Ag$_2$Ga$_2$SSe$_3$ (space group C2, No. 5) was studied in HSE06, where its shortest center-to-vertex distance in the Ga coordination polyhedron equals 2.308 angstrom and its d$_{max}$ from Ga to its first coordination shell equals 2.422 angstrom.
Within PBEsol+D3, Zn$_2$SiGeSe$_6$ (space group R3, No. 146) (remark: doubtful: it includes the strain energy of another functional's geometry) is found to have a mixing energy relative to ZnGeSe$_3$ and ZnSiSe$_3$ in the R$\bar{3}$ structure of 0.478 meV per atom.
Within PBEsol, Cr4AlInB4 (space group C2/m) is found to have a polycrystalline longitudinal elastic wave velocity v$_l$ of 7.787 km/s, a transverse acoustic velocity v$_T$ in polycrystalline form of 4.520 km/s and a Debye temperature derived from elastic moduli of 695.8 K.
Within r2SCAN, CaCdCu$_4$O$_6$ (space group Pmm2, No. 25) (-1.5% isotropic strain within the (100) plane) is found to have a lattice parameter a of 4.075 angstrom, a lattice parameter b of 9.864 angstrom, a unit-cell edge length c of 3.501 angstrom, a theoretical density of 5.932 g/cc, a d$_{max}$ from Cu to its first coordination shell of 2.040 angstrom and a strain along the (100) plane normal of 0.883 %.
Within vdW-DF-cx, Sn2ZnN (space group P63/mmc) (remark: doubtful) is found to have an electronic DOS in a window of about ±0.2 eV centered on the Fermi energy of 0.389 states/eV per atom.
Within OFR2, WNbCN (space group Pmma) is found to have a V/N of 10.5 Å^3/atom.
Within PBEsol, NiCuIn (space group F-43m) (remark: without LO-TO splitting) is found to have a maximum zone-center phonon frequency (no LO-TO splitting) of 226 1/cm.
AuInS$_2$ (space group R$\bar{3}$m, No. 166) was studied in HSE06, where its calculated min. direct gap equals 2.139 eV.
VPt$_2$ (space group I4/mmm, No. 139) was studied in HISS+SOC, where its electronic DOS in a window of about ±0.2 eV centered on the Fermi energy equals 0.458 states/eV per atom and its mean Fermi velocity ⟨v$_F$⟩ equals 4.468 10⁵ m/s.
Within OFR2, ZrNbCN (space group Pmma) is found to have a ΔE$_f$ of -1.24 eV/atom.
Within HSE06, NbMoB$_2$ (space group Amm2, No. 38) is found to have a calculated band-gap energy of 0.00 eV.
Within r2SCAN, magnesium carbonate (space group P321, No. 150) (uniaxial strain ∥ [0001]: -1%) is found to have a frequency of the lowest Γ-point optical mode (negative values denote imaginary frequencies) of 130.4 1/cm, an isotropic average of the lattice thermal conductivity tensor at 300 K of 10.70 W/mK, an in-plane (⊥ c) lattice thermal conductivity at 300 K of 11.31 W/mK, a c-axis component of the lattice thermal conductivity tensor at 300 K of 9.467 W/mK and a Tr(κ$_L$)/3 at 300 K with zero isotopic mass variance of 10.83 W/mK. Measurements on unstrained MgCO3 (magnesite, R-3c) find a thermal conductivity of 5.83 W/(m K) (polycrystal, 298 K, average over crystal orientations), a thermal conductivity of 5.83 W/(m K) (polycrystal, 298 K) and a thermal conductivity of 5.84 W/(m K) (293 K).
InGa$_6$As$_7$ (space group R3m, No. 160) was studied in r2SCAN, where its ΔE$_f$ equals -0.43 eV/atom.
La$_2$CuNi$_2$ (space group Immm, No. 71) was studied in r2SCAN, where its theoretical density equals 7.787 g/cc, its average distance from each atom to its closest neighbor equals 2.668 angstrom, its lattice parameter a equals 4.443 angstrom, its lattice parameter b equals 5.248 angstrom, its unit-cell edge length c equals 8.390 angstrom and its mean distance between the copper site and the 4 closest atoms equals 2.555 angstrom.
Within PET-OMat-S+D3(BJ) (machine-learned potential), CuSiO3 (space group Pmma) (remark: not the ground state; without LO-TO splitting) is found to have a maximum zone-center phonon frequency (no LO-TO splitting) of 958 1/cm.
gahnite (zinc aluminate) (-2.25% [110] uniaxial strain, lateral dimensions fixed) was studied in rigid-ion Morse (force field) (remark: without LO-TO splitting), where its maximum zone-center phonon frequency (no LO-TO splitting) equals 990 1/cm. When unstrained ZnAl2O4 (Fd-3m) is measured, the highest zone-centre phonon is 758 cm⁻¹ (single crystal, Raman).
Ca$_4$TeSe$_3$ (space group R$\bar{3}$m, No. 166) was studied in PBEsol, where its directionally averaged hole effective mass (harmonic mean) equals 0.426 m_e, its polycrystalline shear modulus in the Voigt-Reuss-Hill approximation equals 32.09 GPa, its VRH Young's modulus equals 78.95 GPa, its C$_{11}$ equals 88.90 GPa and its C$_{12}$ equals 24.93 GPa.
Within SCAN, NbPd$_2$ (space group Immm, No. 71) is found to have an electronic DOS in a window of about ±0.2 eV centered on the Fermi energy of 0.592 states/eV per atom and a mean Fermi velocity ⟨v$_F$⟩ of 5.720 10⁵ m/s.
Ra$_2$SrBr$_6$ (space group P$\bar{6}$2m, No. 189) was studied in PBEsol, where its average electron effective mass equals 0.41 m_e.
Within rVV10, ZrRhAl$_5$ (space group P4/mmm, No. 123) is found to have a V/N of 17.3 Å^3/atom.
Within PBEsol, Al$_2$Te$_4$Se (space group I4/m, No. 87) is found to have a ΔE$_f$ of -0.27 eV/atom.
SrMg2InSn (space group I4mm) was studied in optB88-vdW, where its electronic DOS in a window of about ±0.2 eV centered on the Fermi energy equals 0.243 states/eV per atom.
ScGe2SbSe5 (space group P3m1) was studied in LDA, where its electronic DOS in a window of about ±0.2 eV centered on the Fermi energy equals 0.194 states/eV per atom.
Within PBEsol, TaMnIrAl (space group F$\bar{4}$3m, No. 216) is found to have a calculated band-gap energy of 0.00 eV.
Within r2SCAN, SrPdAuSi2 (space group I-4m2) (+1.2% uniaxial strain along [110]) is found to have an average Poisson strain of -0.411 %.
Within PBEsol, Sc$_3$In$_3$Ga$_2$N$_8$ (space group P2/m, No. 10) (-2.4% isotropic strain within the (010) plane) is found to have a static ε$_r$ of 51.4.
Ba$_4$Tl$_3$InBi$_4$ (space group Cm, No. 8) was studied in PBEsol, where its K$_0$ equals 29 GPa.
Ti3Zn2Al (space group P4/mmm) was studied in r2SCAN+SOC, where its electronic DOS in a window of about ±0.2 eV centered on the Fermi energy equals 0.918 states/eV per atom.
Within HSE06, BSi$_2$As (space group I$\bar{4}$2d, No. 122) (at 1.5 GPa) is found to have a lattice parameter a of 5.055 angstrom, a unit-cell edge length c of 9.986 angstrom, a theoretical density of 3.694 g/cc, an average distance from each atom to its closest neighbor of 2.104 angstrom, a shortest center-to-vertex distance in the As coordination polyhedron of 2.377 angstrom and a d$_{max}$ from As to its first coordination shell of 2.377 angstrom.
Within LDA, CuPN$_2$ (space group I$\bar{4}$2d, No. 122) (uniaxial strain ∥ [001]: -2.4%) is found to have an energy relative to the unstrained structure of 3.886 meV per atom and an axial stress under uniaxial loading (tensile positive) of -5.423 GPa.
Within PBEsol, SrMnCuP$_2$ (space group I$\bar{4}$m2, No. 119) (remark: not the ground state) is found to have a K$_0$ of 63 GPa.
Within PBEsol, Ge$_2$BiSbSe$_5$ (space group Cm, No. 8) (uniaxial strain ∥ [100]: +0.5%) (remark: doubtful: the gap is so narrow that the bands may be crossed or inverted) is found to have a calculated band-gap energy of 0.03 eV.